At the r²SCAN+rVV10 level, Ag2ScSbO5 [I4/mmm] shows a mean atomic volume of 15.5 Å3/atom.

At the HSE06 level, PtWO4 [Cmcm] (no spin) shows a mean atomic volume of 17.1 Å3/atom.

According to r²SCAN+rVV10, Cr2MnAs2 [P4/nmm] has a mean atomic volume of 16.0 Å3/atom.

According to r²SCAN+rVV10, Ni3Ga2Sb4 [P2_1/m] has a mean atomic volume of 18.6 Å3/atom.

At the r²SCAN+rVV10 level, Bi2WO7 [C2] shows a mean atomic volume of 13.8 Å3/atom.

At the r²SCAN level, LaGa3N4 [Pbca] (no spin) shows a mean atomic volume of 14.1 Å3/atom.

At the r²SCAN level, AcAgOSe [P4/nmm] shows a mean atomic volume of 21.4 Å3/atom.

According to HSEsol, CsK6NaGe6Si2 [Pa-3] has a mean atomic volume of 32.2 Å3/atom.

At the r²SCAN+rVV10 level, gallium(III) fluoride [P6_322] shows a mean atomic volume of 10.7 Å3/atom. Measurements on GaF3 (R-3c) find a volume of 11.77 Å³/atom (293 K, diffraction).

According to r²SCAN, Co4Rh5Be3 [P4/mmm] has a mean atomic volume of 11.4 Å3/atom.

According to r²SCAN, Th4NiBC2 [Amm2] has a mean atomic volume of 19.7 Å3/atom.

At the r²SCAN+rVV10 level, Sn2VO3(BO3) [P2_1/c] shows a mean atomic volume of 14.1 Å3/atom.

At the PBEsol level, LaTiN2 [P4/nmm] shows a mean atomic volume of 14.0 Å3/atom.

According to r²SCAN+rVV10, Pb2TiO6 [P2/c] has a mean atomic volume of 12.3 Å3/atom.

At the r²SCAN level, AuGa3O6 [P2/m] shows a mean atomic volume of 12.3 Å3/atom.

According to r²SCAN, CrVSiO4F [C2/c] has a mean atomic volume of 11.6 Å3/atom.

At the r²SCAN level, MoMnRuIr5 [Amm2] shows a mean atomic volume of 14.1 Å3/atom.

According to r²SCAN+U, PbFe4TeO9 [Pmc2_1] has a mean atomic volume of 13.6 Å3/atom.

According to r²SCAN, CaCoCrWSe6 [P-1] has a mean atomic volume of 22.3 Å3/atom.

At the r²SCAN+rVV10 level, ZnTiSb2O6 [P2_1/c] shows a mean atomic volume of 11.8 Å3/atom.

At the r²SCANh level, NbO2 [I4/mmm] shows a mean atomic volume of 13.3 Å3/atom. As measured, NbO2 (I41/a) has a volume of 11.69 Å³/atom (diffraction).

At the LDA level, Co5Ni2In11 [P1] shows a mean atomic volume of 16.8 Å3/atom.

At the r²SCAN level, BaInNb2N5 [P2_12_12_1] shows a mean atomic volume of 17.8 Å3/atom.

According to r²SCAN+rVV10, Bi3O2S2F [I4mm] has a mean atomic volume of 18.8 Å3/atom.

According to r²SCAN+rVV10, BiPtS3 [P-1] has a mean atomic volume of 21.3 Å3/atom.

According to r²SCAN, Re4MnSi2 [Cmme] (no spin) has a mean atomic volume of 13.1 Å3/atom.

According to r²SCAN+rVV10, MgCr2ZrTe5 [Pmn2_1] has a mean atomic volume of 26.1 Å3/atom.

At the r²SCAN level, CoGa6O [P2_1] shows a mean atomic volume of 16.3 Å3/atom.

According to r²SCAN, Pr2RhPt3 [R-3m] has a mean atomic volume of 19.4 Å3/atom.

According to r²SCAN, HfO2 [P-31m] has a mean atomic volume of 12.3 Å3/atom. In the lab, HfO2 (P21/c) shows a volume of 11.53 Å³/atom (diffraction).

At the r²SCAN level, brezinaite (Cr3S4) [C2/m] shows a mean atomic volume of 16.8 Å3/atom. Experimentally, Cr3S4 (C2/m) has a volume of 15.71 Å³/atom (diffraction).

According to r²SCAN+rVV10, magnesium polonide [F-43m] has a mean atomic volume of 36.4 Å3/atom.